formula & space group & case & functional & result & experiment \\
\hline
diamond cubic Si & Fd-3m & - & r2SCAN & volume 20.2 Å³/atom & volume = 20.02 Å³/atom (298 K, diffraction) \\
SnSi₂Ge₃ & P3m1, #156 & - & LDA & volume 23.0 Å³/atom & - \\
In2GaAlAs4 & R3m & - & r2SCAN & formation energy -0.44 eV/atom & - \\
alpha-CaAlF₅ & - & +3% shear strain between [001] and [010] & SevenNet-0 (machine-learned potential) & energy relative to the unstrained cell 1.961 meV/atom; shear stress 1.538 GPa & - \\
LiLaCdAs₂ & Pmmm, #47 & - & PET-OMat-S (machine-learned potential) & volume 22.2 Å³/atom & - \\
AgH4BiO4 & P2/m & - & revPBE+D3(BJ) & calculated smallest direct gap 1.215 eV & - \\
ScRuCd₂ & Fm3̄m, #225 & on the lattice of ScRuGa2 & PBEsol & density of states within about 0.2 eV of the Fermi level 1.003 states/eV per atom; mean Fermi velocity 3.439 10⁵ m/s & - \\
YInN2 & P4/mmm & - & PBEsol & density of states at the Fermi level 0.018 states/eV per atom & - \\